| Formula | Symmetry | System | Functional | Remark | Result | measured |
|---|---|---|---|---|---|---|
| Ba4Ti11O26 | P1 | (111) surface | r2SCAN+U | - | surface energy γ 0.9 J/m2 | - |
| orthorhombic perovskite NdScO3 | - | - | r2SCAN+U | - | ΔEf -3.9 eV per atom | - |
| Co3Al2B2 | Cmmm | - | DFT-r2SCAN | - | density 6.20 g cm⁻³; energy above the lowest-energy combination of other phases 46 meV atom⁻¹; cohesive energy (E_coh) 5.16 eV per atom; DOS at EF 0.29 per eV per atom | - |
| 1201-type TlSr2CuO5 | - | - | DFT-r2SCAN | - | bulk modulus B 119 GPa | - |
| Sr2(CN2)Br2 | C2/m, #12 | - | DFT-r2SCAN | - | ΔEf -1.6 eV per atom | - |
| RbTl2Bi | Fm-3m, #225 | - | G0W0 from HSE06 with spin-orbit coupling | - | G0W0 class margin 0.74 eV | - |
| Ba2Cu6P5 | I4/mmm, #139 | - | DFT-r2SCAN | - | density 5.77 g cm⁻³; energy above the lowest-energy combination of other phases 30 meV atom⁻¹; cohesive energy (E_coh) 3.94 eV per atom; DOS at EF 0.45 per eV per atom | - |
| BaTe2O6 | Cmcm, #63 | - | r2SCAN+U | - | density 6.12 g cm⁻³; energy above the lowest-energy combination of other phases -21 meV atom⁻¹ | - |
| FeCo4Al3 | R-3m, #166 | - | DFT-r2SCAN | - | net magnetization 0.7 μB/atom | - |
| ZrTaP | Pnma | - | r2SCAN+rVV10 | - | atomic volume 17 Å³ per atom | - |
| Mn5Al | P-3m1, #164 | double counting: fixed, bands: pbesol, kelvin: 600 | PBEsol+DMFT at 600 K with a fixed double counting, paramagnetic | - | PM-state E_gap (DMFT) 0.0 eV; largest long-lived local moment along one axis in paramagnetic DMFT 3.33 μB; largest unscreened (instantaneous) local moment along one axis within DMFT 3.54 μB | - |
| YCoSn (101) | Pnma, #62 | - | DFT-r2SCAN | - | vacuum work function 3.4 eV | - |
| CuNbO3 | C2/m, #12 | - | r2SCANh | - | calculated smallest direct gap 2.04 eV; density 4.96 g cm⁻³ | smallest direct gap = 2.09 eV (powder, diffuse reflectance) |
| SrIr2In5 | Immm | - | DFT-r2SCAN | - | bulk modulus B 71 GPa | - |
| BaPtIn2 | Cmcm | (041) surface | DFT-r2SCAN | - | surface energy γ 0.7 J/m2 | - |
| Ruddlesden–Popper Sr4V3O10 | - | - | DFT-r2SCAN | - | ΔEf -3.0 eV per atom | - |
| clinopyroxene CaCoGe2O6 | - | double counting: following, bands: pbesol, kelvin: 600 | PBEsol+DMFT at 600 K with no U on the anions | - | magnetic-ion share of the DMFT DOS at the gap edge where that share is smaller (0 if gapless or if a wide band sets the gap) 1 % | - |
| Ru7Rh | P-6m2, #187 | - | DFT-r2SCAN | - | net magnetization 0.0 μB/atom | - |
| NaAsTe2 | C2/c, #15 | - | r2SCAN+rVV10 | - | net magnetization 0.0 μB/atom | - |
| V2O5 | Pmmn, #59 | - | DFT-HSE06 | - | calculated band-gap energy 3.7 eV | band gap = 2.1 eV |
| GaSiO3 | P1, #1 | spin-restricted | DFT-r2SCAN | - | density 3.25 g cm⁻³; cohesive energy (E_coh) 5.61 eV per atom | - |
| ErMnAl | Imma | - | DFT-r2SCAN | 4f moments left out | net magnetization 0.0 μB/atom | - |
| HgCdSeS | R3m, #160 | - | r2SCAN+rVV10 | - | ΔEf -0.5 eV per atom | - |
| AlSiCN | Pmm2, #25 | - | r2SCAN+rVV10 | - | density 3.24 g cm⁻³; energy above the lowest-energy combination of other phases 192 meV atom⁻¹; cohesive energy (E_coh) 6.08 eV per atom | - |